DFT-r2SCAN gives EuAcO3 [#62] a maximum atomic magnetic moment μ_max of 5.94 μ_B, a μ_0M_s of 0.84 T and an energy of the lowest non-ferromagnetic order relative to the ferromagnetic state of 2 meV per magnetic atom.

DFT-r2SCAN predicts that CsNiO2 [C2/m] (remark: the magnetic order is undecided) has a maximum atomic magnetic moment μ_max of 0.67 μ_B, a μ_0M_s of 0.00 T and an energy of the lowest non-ferromagnetic order relative to the ferromagnetic state of -1 meV per magnetic atom.

r2SCAN+D3 gives Mg(OH)2·H2O [#9] a calculated density of 2.23 g/cm^3 and an energy above the convex hull of competing phases of 48 meV atom⁻¹.

DFT-r2SCAN gives MnTiO4 [#88] an E_form of -2.64 eV per atom.

r2SCAN+rVV10 gives Li2EuSn [#225] a maximum atomic magnetic moment μ_max of 6.85 μ_B, a μ_0M_s of 0.96 T, a magnitude of the spin polarisation of the Fermi-level density of states of 86 % and an energy of the lowest non-ferromagnetic order relative to the ferromagnetic state of 4.5 meV per magnetic atom.

DD-r2SCANH with spin-orbit coupling gives RbLuS2 [R-3m] an E_g^dir − E_g (DD-r2SCANH) of 0.91 eV.

Experiment gives AgBiI4 (rudorffite, hexagonal setting, R-3m) a band gap of 1.72 eV (powder, UV-vis diffuse reflectance). DFT-HSE06 gives AgBiI4 [#10] a computed energy band gap of 2.10 eV.

PBE+D3 gives RhO(OH) [Pmn21] an E_form of -0.89 eV per atom.

DFT-HSE06 predicts that Pb2GaSbO6 [#146] has a computed energy band gap of 2.42 eV.

DD-r2SCANH with spin-orbit coupling predicts that KRhS2 [R-3m] has a computed energy band gap of 2.12 eV.

DFT-PBE predicts that GdPdGa2 [Cmcm] has a net magnetic moment μ of 1.80 Bohr magnetons per atom.

Measurements on Li4GeO4 (Cmcm) find a volume of 9.60 Å³/atom (diffraction). a learned potential, on a structure that the potential relaxed and DFT didn't gives Li4GeO4 [#215] an equilibrium volume V_0 from ML force field relaxation only (no DFT relaxation) of 8.92 Å³/atom, a MLIP formation energy (MLIP-relaxed structure, no DFT relaxation) of -2.144 eV per atom and a MLIP energy above competing phases (MLIP-relaxed structure, no DFT relaxation) of 139 meV atom⁻¹.